[r²SCAN] Rb3Pa2O5F2 [I4/mmm]: N(EF) including spin-orbit coupling = 0.84 per eV per atom
[r²SCAN] BaCaSiO4 [P21/m]: mean atomic volume = 15.1 Å^3/atom; vs lab value: BaCaSiO4 (P63mc): volume = 13.17 Å³/atom (diffraction)
[r²SCAN] orthorhombic Y₃MgIn₂ [Cmmm, #65]: C44 = 53.2 GPa, C55 = 55.6 GPa, C66 = 16.4 GPa
[r²SCAN] orthorhombic Na₃Fe₂Se₄ [Pnma, #62]: electric field gradient (EFG) Vzz at iron nuclei = 8.44 ×10²¹ V/m², (Vxx − Vyy)/Vzz at the Fe site = 0.21
[r²SCAN] orthorhombic NdOsO₄ [Pna2₁, #33] (remark: 4f levels left out): hull distance = 0.0 meV atom⁻¹, theoretical density = 8.54 g/cm³, μ_net without 4f moments = 0.00 μB per formula unit, formation energy per atom including spin-orbit coupling = -2.255 eV/atom
[r²SCAN] hexagonal NiNb₄Se₈ [P6₃/mmc, #194]: Ni 3d partial density of states at the Fermi level per eV per Ni atom = 0.35, Nb 4d partial density of states at the Fermi level per eV per Nb atom = 0.69, Se 4p partial density of states at the Fermi level per eV per Se atom = 0.11
[r²SCAN] hexagonal YZr₃ [P6₃/mmc, #194]: mean atomic volume = 25.3 Å^3/atom
[r²SCAN] monoclinic YScAg₆ [C2/m, #12]: real permittivity ε′ at 633 nm = -3.5, ε2 at 633 nm = 11
[r²SCAN] cubic Nb₃AuGa [P2₁3, #198]: enthalpy of formation = -0.23 eV/atom
[r²SCAN] tetragonal Hf₂Ni₂Rh₄B [I4/mmm, #139]: DOS at the Fermi level = 0.54 per eV per atom
[r²SCAN] tetragonal MnPd₁₄In [P4/mmm, #123]: unsigned quadrupole coupling constant (QCC) of In = 12.1 MHz, highest zero-field quadrupole resonance frequency of the In nuclei = 2.01 MHz
[r²SCAN] tetragonal Sm₂Re₃Si₅ [P4/mnc, #128]: DOS at the Fermi level = 0.36 per eV per atom
[r²SCAN] trigonal Sr₂Ag₆Zn [P-3m1, #164]: average interband contribution to Im(ε) in the 800–2500 nm range = 48
[r²SCAN] hexagonal LaSn₃ [P6₃/mmc, #194]: colour parameter L* = 85, a* value = 2, b* = 3, C*ab = 3
[r2SCAN+U+rVV10] monoclinic RbFe₂PdCl₈ [C2/m, #12]: hull distance = 101 meV atom⁻¹, theoretical density = 3.00 g/cm³
[r²SCAN] ThSiO4 [P21/c]: computed lowest direct bandgap including spin-orbit interaction = 5.40 eV